| Compound | Symmetry | System | Method | Remark | Result | measured |
|---|---|---|---|---|---|---|
| tetragonal Si5CGe4 | I-4m2 | at 6 GPa | DFT (r2SCAN) | without LO-TO splitting | top zone-centre optical mode 581 cm-1 | - |
| L12 Pt3Pd | - | on the lattice of Pt3Ag | hybrid DFT (HSE06) | - | electronic density of states near the Fermi level (within about 0.2 eV) 1.201 states/eV per atom | - |
| tetragonal TiAu2Cu | P4mm | - | DFT (PBEsol) | - | frequency of the lowest Γ-point optical mode (negative values denote imaginary frequencies) 95.39 cm-1 | - |
| orthorhombic Cs2RbAgF4 | Immm | - | DFT (r2SCAN) | - | crystallographic density Dx 4.833 g cm⁻³; average nearest-neighbour interatomic distance 2.559 Å; lattice parameter a 3.894 Å; lattice constant b 6.817 Å; unit cell dimension c 13.85 Å; mean Cs–neighbor distance (6 nearest neighbors) 2.938 Å | - |
| trigonal Ti2Nb2VN5 | P3m1 | - | hybrid DFT (HSE06) | - | computed bandgap energy 0.00 eV | - |
| tetragonal TiO2 (titanium dioxide) | I4/mmm | - | evGW@r²SCAN | - | computed Eg (direct) 7.369 eV | TiO2 (anatase, I41/amd): smallest direct gap 3.5 eV |
| SrCa3Sn2O8 | Pm | - | r²SCAN+D3(BJ)-ATM | - | average high-frequency dielectric constant 3.668; directionally averaged long-wavelength refractive index 1.915 | - |
| graphite (C) | P63/mmc | +2% uniaxial strain along [1-100] | GFN1-xTB (tight binding) | without LO-TO splitting | top zone-centre optical mode 1486 cm-1 | unstrained C (P63/mmc): highest zone-centre phonon 1338 cm⁻¹ (polycrystal, UV Raman) |
| In7AlSb8 | R3m | - | DFT (PBEsol) | - | stiffness matrix element C44 18.93 GPa; Poisson's ratio (Hill) 0.291; calculated Vickers hardness (empirical relation) 3.209 GPa; longitudinal wave velocity of the polycrystalline aggregate 3.613 km s⁻¹; transverse acoustic velocity vT in polycrystalline form 1.962 km s⁻¹; Debye characteristic temperature from elastic data 201.3 K | - |
| monoclinic CdCP2 | P21/c | on the lattice of HgCP2 | r²SCAN+rVV10 | - | highest Gamma-point phonon wavenumber of the calculated cell 1322 cm-1 | - |
| wurtzite BP | P63mc | +1.6% uniaxial strain along [11-20], other dimensions held | DFT (r2SCAN) | without LO-TO splitting | top zone-centre optical mode 808 cm-1 | unstrained BP (zinc blende, F-43m): highest zone-centre phonon 794 cm⁻¹ (300 K, Raman scattering) |
| monoclinic InBiS | C2/m | - | HSE06+D3(BJ) | - | mean atomic volume 27.3 Å3/atom | - |
| monoclinic Bi7SbSe12 | Pm | - | HSE06+D3(BJ) | - | mixing enthalpy with respect to Pnma Sb2Se3 and Pnma Bi2Se3 0.450 meV atom⁻¹ | - |
| hexagonal ordered Sn0.5Ge0.25Si0.25 | P-6m2 | - | r²SCAN+SOC | - | heat of formation 0.09 eV atom⁻¹ | - |
| orthorhombic CsAuMnTe2 | Cmme | - | DFT (PBEsol) | not the ground state | total magnetic moment per atom 1.00 μ_B/atom | - |
| cubic CaIn2O4 (calcium indate) | Fd-3m | - | DFT-LDA | doubtful: it includes the strain energy of another functional's geometry | heat of formation -2.30 eV atom⁻¹ | - |
| Sc2InN3 | I4/mmm | +2.25% biaxial strain in the (001) plane | hybrid DFT (HSE06) | - | computed Eg (direct) 1.691 eV | - |
| hexagonal ZnMoN2 | P63/mmc | +1.5% biaxial strain in the (10-10) plane | PET-MAD-S 1.6+D3(BJ) (machine-learned potential) | without LO-TO splitting | top zone-centre optical mode 741 cm-1 | - |
| rhombohedral LaLuFe2O6 | R32 | - | PET-OMat-S (machine-learned potential) | - | highest Gamma-point phonon wavenumber of the calculated cell 665.3 cm-1 | - |
| rhombohedral ordered Mg0.75Zn0.25S0.75Te0.25 | R3m | - | DFT (PBEsol) | - | stiffness matrix element C33 88.18 GPa; stiffness matrix element C44 15.72 GPa; Poisson's ratio (Hill) 0.350; longitudinal wave velocity of the polycrystalline aggregate 5.019 km s⁻¹; transverse acoustic velocity vT in polycrystalline form 2.413 km s⁻¹; Debye characteristic temperature from elastic data 280.1 K | - |
| trigonal ordered Mg0.5Cd0.25Hg0.25Te | P3m1 | -2% biaxial strain in the (0001) plane | DFT (r2SCAN) | - | frequency of the lowest Γ-point optical mode (negative values denote imaginary frequencies) 20.50 cm-1 | - |
| tetragonal YCuOTe | P4/nmm | - | DFT (r2SCAN) | - | heat of formation -2.06 eV atom⁻¹ | - |
| rhombohedral SrAu2Sn | R-3m | - | DFT (r2SCAN) | - | heat of formation -0.59 eV atom⁻¹ | - |
| wurtzite gallium phosphide | - | - | DFT (PBEsol) | doubtful: two programs disagree under PBEsol | c-axis phonon thermal conductivity κph at T = 300 K 103.8 W m⁻¹ K⁻¹ | GaP (cubic, F-43m): thermal conductivity 0.77 W/(cm K) (300 K) |
| rhombohedral ScNbC2 | R-3m | - | MS2 | doubtful: it includes the strain energy of another functional's geometry | heat of formation -0.68 eV atom⁻¹ | - |
| hexagonal Zr4GaC2S | P-6m2 | - | hybrid DFT (HSE06) | - | heat of formation -1.22 eV atom⁻¹ | - |
| rhombohedral PbBi2S4 | R-3m | - | r²SCAN+rVV10 | without LO-TO splitting | top zone-centre optical mode 260 cm-1 | - |
| tetragonal In3SbSe2 | I4/mmm | - | hybrid DFT (HSE06) | - | electronic density of states near the Fermi level (within about 0.2 eV) 0.270 states/eV per atom; Hill shear modulus 24.81 GPa; polycrystalline Young's modulus (Hill) 64.60 GPa; stiffness matrix element C11 81.38 GPa; stiffness matrix element C12 43.90 GPa; stiffness matrix element C13 27.28 GPa | - |
| tetragonal Au3AgCu2 | P4/mmm | - | PET-OMAD-S (machine-learned potential) | - | stiffness matrix element C44 53.11 GPa; Poisson's ratio (Hill) 0.383; longitudinal wave velocity of the polycrystalline aggregate 3.591 km s⁻¹; transverse acoustic velocity vT in polycrystalline form 1.565 km s⁻¹; Debye characteristic temperature from elastic data 213.1 K | - |
| Cs3Ta2BiO9 | P-3m1 | - | HSE12 | - | computed Eg (direct) 2.378 eV | - |
| trigonal ZrNb3S8 | P-3m1 | - | rVV10 | without LO-TO splitting | top zone-centre optical mode 362 cm-1 | - |
| orthorhombic HgAt2 | Cmc21 | - | r²SCAN+D3(BJ) | - | lattice parameter a 4.726 Å; lattice constant b 7.694 Å; unit cell dimension c 14.03 Å; crystallographic density Dx 8.079 g cm⁻³; average nearest-neighbour interatomic distance 2.752 Å; mean At NN distance 2.752 Å | - |